First-principles data

We ran GGA-PBEsol on orthorhombic Ge2ZrSiO6 [Pmm2, no. 25] and found that its volume per atom is 12.1 Å^3/atom.

When unstrained Si (Fd-3m) is measured, the volume is 20.02 Å³/atom (300 K, diffraction). When β-tin Si [I41/amd] (+1.5% uniaxial strain along [110]) is calculated with GFN1-xTB (tight binding), the volume per atom is 17.0 Å^3/atom.

We ran PET-OMAD-S (machine-learned potential) on YSc6InN8 [Cmmm] and found that its volume per atom is 11.7 Å^3/atom.

In experiments on VO2 (P21/c), the volume is 9.84 Å³/atom (diffraction). We ran PET-OMat-S (machine-learned potential) on tetragonal vanadium dioxide (VO2) [I4/m, no. 87] (remark: doubtful: it relaxed to a cell whose proportions differ from the given one's by over 8%) and found that its volume per atom is 12.7 Å^3/atom.

We ran SevenNet-0 (machine-learned potential) on LuYAl2O6 [P4/mmm] and found that its volume per atom is 10.1 Å^3/atom.

In the lab, TiC (Fm-3m) shows a volume of 10.13 Å³/atom (diffraction). When hexagonal titanium carbide (TiC) [P63mc, no. 186] is calculated with GGA-PBEsol, the volume per atom is 11.5 Å^3/atom.

When rhombohedral CSi7 [R3, no. 146] is calculated with GGA-PBE, the volume per atom is 16.2 Å^3/atom.

We ran PBE+D3 on trigonal In2GaN2As [P3m1, no. 156] (uniaxial [0001] strain of -2%) and found that its volume per atom is 18.0 Å^3/atom.

When tetragonal Cd3SeTe2 [I-4m2, no. 119] (uniaxial [100] strain of -3.6%) is calculated with bond-order (force field), the volume per atom is 31.3 Å^3/atom.

In experiments on PbZrO3 (Pbam), the volume is 14.25 Å³/atom (300 K, diffraction). When orthorhombic PZO (PbZrO3) [Pnma, no. 62] is calculated with GGA-PBEsol, the volume per atom is 13.9 Å^3/atom.

We ran MACE-MPA-0 (machine-learned potential) on SnPbGeSiO8 [P2] and found that its volume per atom is 10.9 Å^3/atom.

As measured, Sc2Si2O7 (C2/m) has a volume of 11.47 Å³/atom (diffraction). We ran PET-OMAD-S (machine-learned potential) on thortveitite (scandium disilicate) and found that its volume per atom is 11.5 Å^3/atom.

Experimentally, SiC (R3m) has a volume of 10.36 Å³/atom (diffraction). When SiC [P63/mmc] is calculated with GGA-PBEsol, the volume per atom is 8.5 Å^3/atom.

We ran PET-OMat-S (machine-learned potential) on tetragonal HfRuVN3 [I4mm, no. 107] and found that its volume per atom is 10.4 Å^3/atom.

Measurements on unstrained CsAu (Pm-3m) find a volume of 38.60 Å³/atom (293 K, diffraction). When CsCl-type cesium auride (uniaxial [110] strain of +2%) is calculated with GGA-PBE, the volume per atom is 42.2 Å^3/atom.

We ran r²SCAN on cubic TiCo [Pm-3m, no. 221] (-0.75% biaxial strain parallel to (001)) and found that its volume per atom is 13.2 Å^3/atom.

When trigonal SnPtSe4 [P-3m1, no. 164] (+0.75% biaxial strain parallel to (0001)) is calculated with vdW-DF-cx, the volume per atom is 23.5 Å^3/atom.

Experimentally, Ta2O5 (Pmmm) has a volume of 12.73 Å³/atom (diffraction). When orthorhombic tantala (Ta2O5) [Pmmn, no. 59] is calculated with PET-OMat-S (machine-learned potential), the volume per atom is 14.1 Å^3/atom.

We ran PBE+D3(BJ) on monoclinic WMo3Se3Te5 [Pm, no. 6] (-1.5% biaxial strain parallel to (001)) and found that its volume per atom is 22.4 Å^3/atom.

We ran GFN1-xTB (tight binding) on rhombohedral VTiCN [R3m, no. 160] (uniaxial [1-100] strain of +1%) and found that its volume per atom is 8.8 Å^3/atom.

When cubic ZrTiIr4 [F-43m, no. 216] (under 10 GPa) is calculated with PET-OMAD-S (machine-learned potential), the volume per atom is 15.5 Å^3/atom.

Experimentally, unstrained Ag (Fm-3m) has a volume of 16.87 Å³/atom (diffraction). We ran EAM (force field) on fcc silver (uniaxial [001] strain of -1%) and found that its volume per atom is 17.1 Å^3/atom.

When monoclinic HfTi3N4 [C2/m, no. 12] (+1.2% biaxial strain parallel to (100)) is calculated with GGA-PBE, the volume per atom is 10.3 Å^3/atom.

When hexagonal BiTaSe4 [P-6m2, no. 187] is calculated with PBE+D3(BJ), the volume per atom is 24.2 Å^3/atom.

When monoclinic MnFe2PdNi2 [Cm, no. 8] (+1.2% biaxial strain parallel to (001)) is calculated with SevenNet-l3i5 (machine-learned potential), the volume per atom is 12.7 Å^3/atom.

As measured, unstrained Al2Cu (I4/mcm) has a volume of 14.96 Å³/atom (diffraction). We ran LDA on trigonal Al2Cu [P-3m1, no. 164] (+2% biaxial strain parallel to (0001)) and found that its volume per atom is 14.3 Å^3/atom.

We ran GGA-PBE on tetragonal Sr2ZrTiO6 [I4/m, no. 87] and found that its volume per atom is 13.2 Å^3/atom.

When SrAuBi (P63/mmc) is measured, the volume is 28.80 Å³/atom (diffraction). We ran r²SCAN on hexagonal SrAuBi [P63/mmc, no. 194] and found that its volume per atom is 30.1 Å^3/atom.

When monoclinic Ag2CuSn [P21/m, no. 11] is calculated with PET-OMat-S (machine-learned potential), the volume per atom is 17.9 Å^3/atom.

We ran vdW-DF-cx on rhombohedral SiSn [R-3m, no. 166] and found that its volume per atom is 27.0 Å^3/atom.

When AlB5N6 [P-6m2] is calculated with PBE+D3(BJ), the volume per atom is 9.9 Å^3/atom.

Measurements on unstrained YPtSb (F-43m) find a volume of 23.05 Å³/atom (diffraction). We ran GGA-PBEsol on half-Heusler yttrium platinum antimonide (+2% biaxial strain parallel to (001)) and found that its volume per atom is 23.8 Å^3/atom.